Calculated properties

[PBEsol+D3(BJ)] Al1 Ga2 P2 Sb1 in Imm2 (remark: doubtful: it includes the strain energy of another functional's geometry): E_f = -0.24 eV/atom
[r²SCAN] Al2 N2 Nb1 Ti3 in P3m1: room-temperature resistivity = 27.0 micro-ohm cm
[MS-PBEl] Au1 Pd3 W2 in Pmm2, +1.6% uniaxial strain along [001]: electronic DOS in a window of about ±0.2 eV centered on the Fermi energy = 0.503 states/eV per atom, strain energy = 3.863 meV/atom, σ (uniaxial, tension positive) = 5.154 GPa
[SevenNet-l3i5 (machine-learned potential)] Nb1 V3 in P4/mmm (remark: without LO-TO splitting): highest phonon wavenumber at q = 0 (without LO–TO splitting) = 232 1/cm
[HSE12] Ga1 Mn1 Rh2 in Fm-3m (remark: without LO-TO splitting): highest phonon wavenumber at q = 0 (without LO–TO splitting) = 250 1/cm
[GGA-PBEsol] Al1 K1 O4 Si1 in I-4, +2.4% biaxial strain in the (110) plane: mean atomic volume = 15.8 Å³/atom [observed: unstrained Al1 K1 O4 Si1 (P63): volume = 14.32 Å³/atom (diffraction)]
[GGA-PBEsol] CdNi2Ga in P4/mmm: incompressibility = 149 GPa
[HSE06+D3] orthorhombic SiS2 in Ibam: calculated direct gap E_g,dir = 4.507 eV